Calculated properties

wurtzite LiBr (P63mc) by PBE => V/N 26 A^3/atom; vs observed: LiBr (Fm-3m): volume = 20.81 Å³/atom (diffraction)